Calculated properties

We ran DFT-PBE on In$_{4}$GaAlAs$_{6}$ (P3m1, no. 156) (remark: doubtful: the gap is so narrow that the bands may be crossed or inverted) and found that its computed direct band gap is 0.028 eV.
We ran HSE06@PBE on Ge$_{3}$Si$_{3}$N$_{8}$ (Cc, no. 9) (+2% (100) biaxial strain, out-of-plane dimension fixed) and found that its computed direct band gap is 4.276 eV.
We ran rev-vdW-DF2 on half-Heusler ScPtSb (F$\bar{4}$3m, no. 216) and found that its computed direct band gap is 0.706 eV.
We ran DFT-PBE on Rb$_{2}$Cd$_{2}$Cl$_{3}$I$_{3}$ (P$\bar{4}$m2, no. 115) and found that its computed direct band gap is 0.884 eV.
When Pb$_{3}$SnF$_{10}$ (Pmmm, no. 47) is calculated with DFT (LDA), the computed direct band gap is 2.611 eV.
When zinc-blende BP (F$\bar{4}$3m, no. 216) ((001) in-plane biaxial strain of +1.6%) is calculated with GFN1-xTB (tight binding), the computed direct band gap is 2.898 eV. In experiments on BP (F-43m), the smallest direct gap is 4.25 eV (film, photo- and electroreflectance).
When Na$_{2}$O (Pn$\bar{3}$m, no. 224) is calculated with PBE+U, the computed direct band gap is 0.647 eV.
When Ca$_{3}$SO$_{6}$ (Cmcm, no. 63) (2 GPa) is calculated with DFT-PBE, the computed direct band gap is 2.064 eV.
When Ba$_{2}$ZrTiO$_{6}$ (Fm$\bar{3}$m, no. 225) (20 GPa) is calculated with DFT-PBE, the computed direct band gap is 2.589 eV.
When a sheet of ScSbSe$_{2}$Te (biaxially strained in plane by +2%) is calculated with TPSS, the computed direct band gap is 0.645 eV.
We ran rVV10 on GeSn$_{2}$ZnO$_{4}$ (P4/nmm, no. 129) and found that its computed direct band gap is 0.990 eV.
We ran DFT (LDA) on cuprite (Cu$_{2}$O) and found that its computed direct band gap is 0.742 eV. As measured, Cu2O (Pn-3m) has a band gap of 2.17 eV (0 K).
We ran PW91 on Hf$_{2}$Zr$_{2}$S$_{3}$Se$_{5}$ (P3m1, no. 156) (remark: doubtful: the gap is so narrow that the bands may be crossed or inverted) and found that its computed direct band gap is 0.856 eV.
When a sheet of PtPdSe$_{2}$S$_{2}$ is calculated with HSE06@PBE, the computed direct band gap is 2.334 eV.
When InGaP$_{2}$ (P3m1, no. 156) is calculated with DFT-PBE, the computed direct band gap is 0.472 eV. Experimentally, Ga0.5In0.5P (alloy, F-43m) has a band gap of 1.9 eV (298 K, direct, disordered, lattice-matched to GaAs, spectroscopic ellipsometry).
When GaAlSbAs (R3m, no. 160) is calculated with GW (G0W0@PBEsol), the computed direct band gap is 1.075 eV.
When a sheet of BiSb$_{3}$Te$_{6}$ (biaxially strained in plane by +3%) is calculated with GLLB-SC, the computed direct band gap is 1.397 eV.
When SnO (Pmn21) is calculated with HSE06@PBE, the computed direct band gap is 2.556 eV. When SnO (P4/nmm) is measured, the smallest direct gap is 2.5 eV.
We ran DFT-r2SCAN on K$_{2}$PbSnF$_{6}$ (P4/mmm, no. 123) and found that its computed direct band gap is 2.384 eV.
When anatase (TiO$_{2}$) (+4.5% [100]/[001] shear strain) is calculated with GW (G0W0@PBE), the computed direct band gap is 3.945 eV. Measurements on unstrained TiO2 (anatase, I41/amd) find a smallest direct gap of 3.98 eV (experiment quoted from earlier work).
We ran DFT-r2SCAN on HfWO$_{5}$ (Amm2, no. 38) and found that its computed direct band gap is 0.448 eV.
We ran HSE06@PBE on MgPbGe2N4 (Cm) (at 10 GPa) and found that its computed direct band gap is 2.357 eV.
We ran HSE06@PBE on Al3PAs2 (I-4m2) (+3.6% uniaxial strain along [001]) and found that its computed direct band gap is 2.610 eV.
We ran DFT-PBEsol on wurtzite LiF (P63mc) (+2% biaxial strain in the (11-20) plane) and found that its computed direct band gap is 7.532 eV. Measurements on unstrained LiF (rock-salt, Fm-3m) find a band gap of 14.0 eV (approximate).
When GaBAs$_{2}$ (R3m, no. 160) ((10$\bar{1}$0) in-plane biaxial strain of -1%) is calculated with DFT-PBE, the computed direct band gap is 0.217 eV.
When HfZr$_{3}$Se$_{8}$ (P$\bar{3}$m1, no. 164) is calculated with optB88-vdW, the computed direct band gap is 0.505 eV.
We ran GW (G0W0@PBE) on KI (Fm-3m) (at 6 GPa) and found that its computed direct band gap is 6.542 eV. In the lab, KI (rocksalt, Fm-3m) at ambient pressure shows a band gap of 6.3 eV (80 K, direct, Γ15(3/2)-Γ1 interband threshold, optical absorption).
When SiGe (R$\bar{3}$m, no. 166) ((0001) in-plane biaxial strain of +1%) is calculated with PBE0@PBE, the computed direct band gap is 1.747 eV.
We ran HSE06@PBE on AlGa$_{2}$N$_{3}$ (Fmm2, no. 42) and found that its computed direct band gap is 2.945 eV. Measurements on AlGa2N3 (alloy, P63mc) find a band gap of 4.09 eV (film, photoluminescence peak).
When HgZn7SeTe7 (Pm) (-1% uniaxial strain along [001]) is calculated with DFT-r2SCAN, the computed direct band gap is 1.034 eV.
We ran PBE0 on KLaHf$_{2}$O$_{6}$ (P4/mmm, no. 123) and found that its computed direct band gap is 5.992 eV.
We ran DFT-r2SCAN on antifluorite Mg$_{2}$Pb (8 GPa) and found that its computed direct band gap is 1.461 eV.